With OFR2, we obtain for C15 Laves phase TaV$_2$ an elastic constant C33 of 268 GPa, an elastic constant C44 of 29.4 GPa and an elastic constant C66 of 29.4 GPa. With r2SCAN+D4, we obtain for Tb3Fe5O12 in Ia-3d an elastic constant C33 of 279 GPa, an elastic constant C44 of 75.4 GPa and an elastic constant C66 of 75.4 GPa. With DFT-PBEsol, we obtain for rhombohedral potassium magnesium carbonate in R-3m, rhombohedral an elastic constant C33 of 57.1 GPa, an elastic constant C44 of 10.6 GPa and an elastic constant C66 of 57.3 GPa. Calculations on monoclinic indium niobate in P2/c, monoclinic with B3LYP yield an elastic constant C33 of 294 GPa, an elastic constant C44 of 72.2 GPa and an elastic constant C66 of 48.8 GPa. Calculations on tetragonal barium molybdate with LAK yield an elastic constant C33 of 91.1 GPa, an elastic constant C44 of 30.2 GPa and an elastic constant C66 of 36.2 GPa. Calculations on tetragonal diiron arsenide in P4/nmm, tetragonal with rVV10 yield an elastic constant C33 of 286 GPa, an elastic constant C44 of 22.8 GPa and an elastic constant C66 of 39.6 GPa. With vdW-DF3-opt2, we obtain for Th3P4-type La$_3$S$_4$ an elastic constant C33 of 133 GPa, an elastic constant C44 of 34.7 GPa and an elastic constant C66 of 34.7 GPa. With RPBE, we obtain for rock-salt CaTe in Fm-3m an elastic constant C33 of 71.9 GPa, an elastic constant C44 of 18.0 GPa and an elastic constant C66 of 18.0 GPa. Calculations on Cu$_{2}$CeSi$_{2}$ in I4/mmm with optB86b-vdW yield an elastic constant C33 of 194 GPa, an elastic constant C44 of 92.1 GPa and an elastic constant C66 of 68.6 GPa. With revPBE, we obtain for corundum-type titanium sesquioxide in R-3c, rhombohedral an elastic constant C33 of 293 GPa, an elastic constant C44 of 90.0 GPa and an elastic constant C66 of 85.8 GPa. Calculations on Ca2CuO3 in Immm with DFT-HSE06 yield an elastic constant C33 of 266 GPa, an elastic constant C44 of 118 GPa and an elastic constant C66 of 38.8 GPa. Calculations on rutile FeF2 in P42/mnm with vdW-DF-cx yield an elastic constant C33 of 168 GPa, an elastic constant C44 of 33.4 GPa and an elastic constant C66 of 74.8 GPa. In experiments on it, the C33 is 184 GPa (1.5 K). With DFT-HSE06, we obtain for titanium aluminum carbide 312 MAX phase an elastic constant C33 of 334 GPa, an elastic constant C44 of 138 GPa and an elastic constant C66 of 162 GPa. With RPBE, we obtain for NaCl-type cesium fluoride an elastic constant C33 of 25.1 GPa, an elastic constant C44 of 7.9 GPa and an elastic constant C66 of 7.9 GPa. In the lab, CsF (Fm-3m) shows a C44 of 7.58 GPa (rocksalt). Calculations on C49 zirconium disilicide with DFT-PBEsol yield an elastic constant C33 of 294 GPa, an elastic constant C44 of 115 GPa and an elastic constant C66 of 117 GPa. With r2SCANh, we obtain for HoMnO3 in P63cm an elastic constant C33 of 355 GPa, an elastic constant C44 of 108 GPa and an elastic constant C66 of 61.5 GPa. With vdW-DF2, we obtain for otavite (cadmium carbonate) in R-3c, rhombohedral an elastic constant C33 of 90.6 GPa, an elastic constant C44 of 30.5 GPa and an elastic constant C66 of 40.9 GPa. Calculations on tetragonal AGS with RPBE yield an elastic constant C33 of 65.1 GPa, an elastic constant C44 of 26.8 GPa and an elastic constant C66 of 29.4 GPa. In the lab, AgGaS2 (I-42d) shows a C33 of 75.8 GPa (tetragonal, single crystal, 298 K), a C44 of 24.1 GPa (chalcopyrite, Brillouin scattering) and a C66 of 30.8 GPa (chalcopyrite, Brillouin scattering). With DFT (LDA), we obtain for rhombohedral Bi in R-3m an elastic constant C33 of 49.8 GPa, an elastic constant C44 of 18.4 GPa and an elastic constant C66 of 30.4 GPa. Measurements on Bi (R-3m) find a C33 of 38.2 GPa (single crystal, 295 K), a C44 of 11.2 GPa (trigonal, single crystal, 298 K, adiabatic) and a C66 of 19.4 GPa (at 290 K, by ultrasonic pulse echo overlap, on a single crystal). With DFT-PBEsol, we obtain for tetragonal zircon bismuth orthovanadate in I4$_1$/amd, tetragonal an elastic constant C33 of 284 GPa, an elastic constant C44 of 35.5 GPa and an elastic constant C66 of 9.8 GPa. Calculations on CuInTe2 in I-42d with AM05 yield an elastic constant C33 of 65.5 GPa, an elastic constant C44 of 28.9 GPa and an elastic constant C66 of 29.5 GPa. Calculations on platinum with rVV10 yield an elastic constant C33 of 278 GPa, an elastic constant C44 of 52.0 GPa and an elastic constant C66 of 52.0 GPa. Experimentally, it has a C44 of 76.5 GPa (fcc). Calculations on cubic Co$_3$Al$_2$Si$_3$O$_{12}$ in Ia-3d, cubic with revPBE yield an elastic constant C33 of 228 GPa, an elastic constant C44 of 69.1 GPa and an elastic constant C66 of 69.1 GPa. With B3LYP, we obtain for siderite (ferrous carbonate) an elastic constant C33 of 136 GPa, an elastic constant C44 of 32.4 GPa and an elastic constant C66 of 43.0 GPa. In the lab, FeCO3 (R-3c) shows a C33 of 125 GPa (by Brillouin spectroscopy), a C44 of 41 GPa (by Brillouin spectroscopy) and a C66 of 59 GPa (give or take 3, by Brillouin spectroscopy). With DFT (LDA), we obtain for CsCl-type TmZn an elastic constant C33 of 105 GPa, an elastic constant C44 of 50.2 GPa and an elastic constant C66 of 50.2 GPa. In experiments on TmZn (Pm-3m), the C44 is 52.2 GPa (300 K). With r2SCANh, we obtain for sanmartinite (zinc tungstate) an elastic constant C33 of 309 GPa, an elastic constant C44 of 68.8 GPa and an elastic constant C66 of 26.2 GPa. Calculations on alpha-BiBO in C2, monoclinic with rev-vdW-DF2 yield an elastic constant C33 of 123 GPa, an elastic constant C44 of 16.4 GPa and an elastic constant C66 of 69.7 GPa. Calculations on rock-salt ytterbium arsenide with BLYP yield an elastic constant C33 of 118 GPa, an elastic constant C44 of 17.1 GPa and an elastic constant C66 of 17.1 GPa. Measurements on YbAs (Fm-3m) find a C44 of 47 GPa (NaCl structure, single crystal, Brillouin scattering). Calculations on cubic potassium manganese trifluoride with DFT-PBEsol yield an elastic constant C33 of 120 GPa, an elastic constant C44 of 23.2 GPa and an elastic constant C66 of 23.2 GPa. As measured, it has a C44 of 25.6 GPa (perovskite, single crystal, 298 K, Brillouin light scattering). With HSE06+D3, we obtain for L12 ZrRh$_3$ an elastic constant C33 of 416 GPa, an elastic constant C44 of 188 GPa and an elastic constant C66 of 188 GPa. With vdW-DF2, we obtain for filled skutterudite CeOs$_4$P$_{12}$ an elastic constant C33 of 273 GPa, an elastic constant C44 of 102 GPa and an elastic constant C66 of 102 GPa. Calculations on gallium(III) arsenide with revPBE+D3 yield an elastic constant C33 of 109 GPa, an elastic constant C44 of 56.2 GPa and an elastic constant C66 of 56.2 GPa. As measured, it has a C44 of 59.4 GPa (zinc blende).